In2SnSe3 (space group P-3m1)
functional: r2SCAN+rVV10, from the optical spectrum
Drude plasma frequency: 3.80 eV

MoOs3B4 (space group P-6m2)
functional: r2SCAN
shear modulus: 230 GPa
Young's modulus: 567 GPa

Na2LiMg2In3 (space group P-4m2)
functional: r2SCAN
formation enthalpy: -0.17 eV per atom

D03 Mn3Ga
functional: OFR2
maximum on-site magnetic moment: 3.06 μ_B
μ_0M: 0.00 T
absolute value of the spin polarization at E_F: 97 %
energy of the lowest non-ferromagnetic order relative to the ferromagnetic state: -88 meV per magnetic atom
experiment: Mn3Ga (I4/mmm): ordered moment = 3 μB (powder, for Mn, neutron diffraction); Mn3Ga (cubic D0_3, Fm-3m): saturation magnetisation = 0.113 T (film, 300 K, on V-buffered MgO, possible atomic disorder)

GaAl4As5 (space group P3m1), temperature: 300
functional: Boltzmann equation in r2SCAN
Tr(κ_L)/3 (r2SCAN, T = 300 K): 46.1 W/m-K
smallest principal value of the lattice thermal conductivity tensor at 300 K from the Boltzmann transport equation with r²SCAN: 29.08 W/m-K
anisotropy factor κ_lat(max)/κ_lat(min) at T = 300 K from the BTE with the r2SCAN meta-GGA: 1.88
average phonon linewidth-to-frequency ratio at 300 K from the Boltzmann transport equation with r2SCAN: 0.30 %
fraction of the phonon thermal conductivity carried by interband tunneling at 300 K (r2SCAN BTE): 0.17 %

ZrTi3O8 (space group P2), (110) surface
functional: r2SCAN
surface formation energy: 1.24 J m-2

NaNi4O8 (space group P6_3/mmc)
functional: Meep, on r2SCAN+U
wire-grid PER at 365 nm: 24.7 dB
TM transmittance of the wire-grid polarizer at 365 nm: 65 %

LiSc2HfO2N2 (space group R-3m)
functional: r2SCAN+rVV10, for the best-conducting or the mean polarisation
threshold energy for interband transitions to give ε″ = 1 (most conductive or averaged polarisation): 1.51 eV
lowest plasmon resonance energy (max-conductivity or avg. polarization): 2.29 eV

Na3AlNb2O6 (space group R-3m)
functional: r2SCAN
crystallographic density D_x: 5.02 g/cm3
formation energy with respect to competing phases: 15 meV atom⁻¹
atomization energy per atom: 5.63 eV per atom

YThB5 (space group P2_1/c)
functional: r2SCAN
direction-averaged CLTE at 300 K (full QHA with r2SCAN): 5.4 ppm/K
absolute ratio of negative- to positive-Grüneisen mode contributions to thermal expansion at 300 K, calculated with r²SCAN: 0.00 %
r2SCAN thermal pressure coefficient between 300 and 1000 K: 2.91 MPa/K

ScCu2Si2 (space group I4/mmm), (114) surface
functional: r2SCAN
surface formation energy: 1.61 J m-2

Y2Hg9Ge4F24 (space group P-1)
functional: r2SCAN+D4
shear modulus: 6 GPa
Young's modulus: 16 GPa

alpha-PbO2
functional: r2SCAN
formation enthalpy: -0.96 eV per atom
experiment: formation enthalpy = -63.2 kcal/mol (α, 298 K)

wulfenite (PbMoO4) (space group I4_1/a)
functional: r2SCAN+U
shear modulus: 26 GPa
Young's modulus: 70 GPa
experiment: shear modulus = 24.45 GPa (298 K, Hill average from single-crystal elastic constants, ultrasonic pulse), Young's modulus = 66 GPa

Mg2In4Se3S5 (space group P3m1)
functional: DD-r2SCANH with spin-orbit coupling
DD-r²SCANH direct–fundamental gap difference E_g,dir − E_g: 0.00 eV

Bi4Ta2O11 (space group P-1)
functional: HSE06
computed band gap E_g: 4.10 eV

Lu5Th3V5WRe2B32 (space group Pm)
functional: r2SCAN
maximum on-site magnetic moment: 0.92 μ_B
μ_0M: 0.00 T
absolute value of the spin polarization at E_F: 25 %

Gd2Fe3Ni7 (space group Cmmm)
functional: r2SCAN
crystallographic density D_x: 8.84 g/cm3
formation energy with respect to competing phases: 30 meV atom⁻¹
atomization energy per atom: 4.77 eV per atom
DOS at the Fermi level: 0.75 per eV per atom

TlNbSe3 (001) surface (space group Pnma)
functional: r2SCAN+rVV10
E_vac − E_VBM: 5.31 eV

YTh2Sn2S3 (112) surface (space group I4/mmm)
functional: r2SCAN+rVV10
surface formation energy: 0.97 J m-2

Li3LuAt6 (space group C2/m), wavelength: 193
functional: HSE06
193 nm refractive index calculated with the HSE06 hybrid functional: 2.49
Δn at 193 nm (HSE06 bands): 0.377

SrV4O9 (space group P4/n), temperature: 300
functional: HSE06
τ_4ph⁻¹/τ_tot⁻¹ for heat-carrying phonons at T = 300 K (HSE06, Boltzmann equation): 6.5 %
phonon mean-free-path at a normalised accumulated thermal conductivity of 0.5 at 300 K (Peierls–Boltzmann equation, HSE06): 48.0 nm

Ta3WRe2C (space group Fd-3m)
functional: r2SCAN
shear modulus: 129 GPa
Young's modulus: 340 GPa

Gd2RhIrB4 (101) surface (space group P2_1/m)
functional: r2SCAN+rVV10
WF: 2.81 eV

Mo2B (space group Cmcm)
functional: r2SCAN
volume: 12.1 A^3/atom
experiment: Mo2B (I4/mcm): volume = 12.15 Å³/atom (diffraction)

TlCuO (space group C2/c)
functional: r2SCANh
net spin moment: 0.00 μ_B/atom

Ba2YAg5S6 (10-1) surface (space group C2/m)
functional: r2SCAN
surface formation energy: 0.51 J m-2

MnFeIrSi (space group P4/nmm)
functional: r2SCAN
shear modulus: 105 GPa
Young's modulus: 275 GPa

TlCu2NbS4 (space group Ama2)
functional: HSE06
computed minimum vertical gap between the valence and conduction bands: 2.64 eV
computed band gap including spin-orbit coupling: 2.56 eV
crystallographic density D_x: 4.55 g/cm3
formation energy with respect to competing phases: 3 meV atom⁻¹

MgCoCrS4 (110) surface (space group Imma)
functional: r2SCAN
remark: may be polar
surface formation energy: 0.82 J m-2

Th4OsCSb2 (space group P-3m1)
functional: linear response in r2SCAN
λ_ep (r2SCAN): 0.70

Mg2Ni2H3 (space group Cmmm)
functional: PBEsol
shear modulus: 55 GPa
Young's modulus: 143 GPa